{"formula": "FeCuC5N6O", "sg": "I4mm", "case": "+1.2% biaxial strain in the (001) plane", "xc": "PBEsol+U", "net magnetic moment μ [Bohr magnetons per atom]": 0.07}
{"formula": "ScInN2", "sg": "No. 160", "xc": "AM05", "calculated band gap [eV]": 1.21}
{"formula": "CoAg2SnSe4", "sg": "No. 82", "xc": "r2SCAN", "remark": "not the ground state", "enthalpy of formation [eV per atom]": -0.32}
{"formula": "InAl3Sb4", "sg": "No. 25", "case": "uniaxial ε_[100] = +1.6%, ε⊥ = 0", "xc": "PBEsol", "remark": "doubtful", "total (electronic + ionic) dielectric constant": 14.9}
{"formula": "Mg2Y3Lu", "sg": "No. 123", "xc": "r2SCAN", "lowest zone-center optical phonon frequency (negative if imaginary) [cm⁻¹]": 67.19}
{"formula": "PbGe7", "sg": "No. 115", "xc": "HSE12", "remark": "without LO-TO splitting", "ω_max(Γ) [cm⁻¹]": 288}
{"formula": "Y2OS2", "sg": "Cmc21", "xc": "r2SCAN+D3(BJ)", "remark": "doubtful", "lattice parameter b [Å]": 14.58}
{"formula": "CaMg2Bi2", "sg": "No. 164", "case": "at 1 gigapascals", "xc": "PBEsol", "remark": "without LO-TO splitting", "ω_max(Γ) [cm⁻¹]": 239}
{"formula": "MnRh2Ga", "sg": "No. 225", "case": "uniaxial strain ε = -1.5% along [001]", "xc": "HSE06", "density of states within about 0.2 eV of the Fermi energy [states/eV per atom]": 0.267, "spin polarization P close to the Fermi level [%]": 5.32, "maximum atom-resolved spin moment [μB]": 4.212, "E_strain [meV per atom]": 1.952, "σ (uniaxial, tension positive) [GPa]": -3.118}
{"formula": "Ir4P4TeS3", "sg": "No. 146", "xc": "r2SCAN", "volume [Å³/atom]": 16.1}
{"formula": "TiVGaAl", "sg": "Pmmm", "xc": "r2SCAN", "enthalpy of formation [eV per atom]": -0.39}
{"formula": "Pd10CdIn", "sg": "No. 12", "xc": "PBEsol", "remark": "doubtful: it relaxed to a cell whose proportions differ from the given one's by over 8%", "volume [Å³/atom]": 15.2}
{"formula": "PdPt3S4", "sg": "No. 69", "xc": "PBEsol", "volume [Å³/atom]": 18.3}
{"formula": "Mg2TiSn", "sg": "No. 123", "xc": "MACE-MPA-0 (machine-learned potential)", "volume [Å³/atom]": 19.8}
{"formula": "NaGdSe2", "sg": "No. 166", "xc": "HSE06", "remark": "without LO-TO splitting", "ω_max(Γ) [cm⁻¹]": 187}
{"formula": "Cs2PbCl5Br", "sg": "I4mm", "xc": "HSE06", "calculated minimum direct band gap [eV]": 2.139}
{"formula": "BaCa2As2", "sg": "No. 164", "xc": "PBEsol", "volume [Å³/atom]": 31.9}
{"formula": "MgCu2SiSeTe3", "sg": "No. 8", "xc": "PET-MAD-S 1.6+D3(BJ) (machine-learned potential)", "lowest zone-center optical phonon frequency (negative if imaginary) [cm⁻¹]": 52.34}
{"formula": "SrGaBS4", "sg": "P4/nbm", "xc": "HSE06", "elastic constant C33 [GPa]": 134.5, "elastic constant C44 [GPa]": 17.73, "Poisson's ratio from the Hill-averaged bulk and shear moduli": 0.269, "longitudinal sound velocity vl (polycrystalline) [km/s]": 4.728, "S-wave velocity of the polycrystalline material [km/s]": 2.659, "Debye temperature from elastic constants [K]": 310.5}
{"formula": "ZrNH", "sg": "No. 216", "xc": "PBEsol", "enthalpy of formation [eV per atom]": -1.24}
{"formula": "CuIn3N2S2", "sg": "P-4m2", "xc": "r2SCAN+SOC", "calculated band gap [eV]": 0.00}
{"formula": "Ga3AlPAs3", "sg": "No. 160", "xc": "HSE06", "lowest zone-center optical phonon frequency (negative if imaginary) [cm⁻¹]": 54.21}
{"formula": "Sc2Ga2AlAs5", "sg": "No. 119", "xc": "PET-OMAD-S (machine-learned potential)", "remark": "without LO-TO splitting", "ω_max(Γ) [cm⁻¹]": 354}
{"formula": "Co2Sn3", "sg": "No. 164", "case": "fixed Co2In3 cell", "xc": "SevenNet-l3i5 (machine-learned potential)", "remark": "without LO-TO splitting", "ω_max(Γ) [cm⁻¹]": 176}
{"formula": "BaCaPd2Al4", "sg": "Amm2", "xc": "PET-OMAD-S (machine-learned potential)", "lowest zone-center optical phonon frequency (negative if imaginary) [cm⁻¹]": 79.91}
{"formula": "vacancy-ordered double perovskite cesium hexachloroplumbate(IV)", "xc": "AM05", "enthalpy of formation [eV per atom]": -1.33}
{"formula": "IrSi2", "sg": "No. 225", "xc": "LDA", "volume [Å³/atom]": 15.0}
{"formula": "Cs2NaScH6", "sg": "Fm-3m", "xc": "PBEsol", "enthalpy of formation [eV per atom]": -0.31}
{"formula": "SrCu2SiSe4", "sg": "No. 121", "xc": "MACE-MPA-0 (machine-learned potential)", "Hill-averaged shear modulus GH [GPa]": 13.81, "Hill Young's modulus EH [GPa]": 37.60, "elastic constant C11 [GPa]": 85.10, "elastic constant C12 [GPa]": 58.91, "elastic constant C13 [GPa]": 40.03, "elastic constant C33 [GPa]": 37.01}
{"formula": "cadmium stannate", "sg": "No. 12", "xc": "HSE06", "volume [Å³/atom]": 13.6, "measured": "Cd2SnO4 (Pbam): volume 12.51 Å³/atom (diffraction)"}
{"formula": "Ta3B2", "sg": "No. 127", "xc": "r2SCAN+D3(BJ)+SOC", "density of states within about 0.2 eV of the Fermi energy [states/eV per atom]": 0.245}
{"formula": "WPt5", "sg": "No. 189", "case": "uniaxial strain ε = +2% along [1-100]", "xc": "EAM (force field)", "E_strain [meV per atom]": 2.580, "σ (uniaxial, tension positive) [GPa]": 2.461}